First-principles data

Li2KF3 (Immm) (-0.8% (010) biaxial strain) was studied in HSE06 hybrid DFT, where its computed minimum vertical band gap equals 9.429 eV, its elastic strain energy equals 0.374 meV atom⁻¹ and its average of the two in-plane principal stresses (tension taken as positive) equals -0.656 GPa. ZnMg3O4 (P-6m2) was studied in r2SCAN-L, where its computed minimum vertical band gap equals 2.997 eV. Within HSE06 hybrid DFT, zinc blende BeS (+2% (110) biaxial strain) is found to have a computed minimum vertical band gap of 6.429 eV, an elastic strain energy of 7.933 meV atom⁻¹ and an average of the two in-plane principal stresses (tension taken as positive) of 4.328 GPa. Within r2SCAN+D3(BJ)-ATM, Ga4N3P (P-43m) (remark: doubtful: the gap is so narrow that the bands may be crossed or inverted) is found to have a computed minimum vertical band gap of 0.134 eV. Li3HF2 (Immm) was studied in EV93, where its computed minimum vertical band gap equals 6.764 eV. Within HSE06 hybrid DFT, IrAuS2 (R-3m) (keeping the AgIrS2 lattice) is found to have a computed minimum vertical band gap of 2.365 eV. rhombohedral BiFeO3 (R3c) (-3% biaxial strain in the (0001) plane, other dimensions held) was studied in SCAN+rVV10, where its computed minimum vertical band gap equals 1.733 eV. Within r2SCAN meta-GGA, RbLiZnS2 (C2/c) (+1.5% biaxial strain in the (100) plane) is found to have a computed minimum vertical band gap of 3.215 eV. Within LC-ωPBE, cubic Hf3N4 (I-43d) (+3% uniaxial deformation along [110], cell otherwise fixed) is found to have a computed minimum vertical band gap of 6.775 eV. As measured, unstrained Hf3N4 (I-43d) has a band gap of 2.05 eV (soft X-ray absorption and emission spectroscopy). YCuSnSe2S (Cc) (+2.4% biaxial strain in the (100) plane, other dimensions held) was studied in GW (G0W0 from r2SCAN), where its computed minimum vertical band gap equals 1.943 eV. Within r2SCAN meta-GGA, TlLiCs2Cl6 (Fm-3m) (+0.5% (001) biaxial strain) is found to have a computed minimum vertical band gap of 2.027 eV. Na4H4TeS3 (Cm) was studied in DD-PBE0, where its computed minimum vertical band gap equals 2.299 eV. ZnSiN2 (I-42d) (+3% biaxial strain in the (110) plane, other dimensions held) was studied in DFT-LDA, where its computed minimum vertical band gap equals 3.077 eV. Within mBJ, KPbIrH6 (P3m1) is found to have a computed minimum vertical band gap of 2.845 eV. Within r2SCAN meta-GGA, In2YCsBr6 (R3) (remark: doubtful: two programs disagree under PBEsol) is found to have a computed minimum vertical band gap of 3.447 eV. AlNaSbH (P63mc) was studied in r2SCAN meta-GGA, where its computed minimum vertical band gap equals 2.561 eV.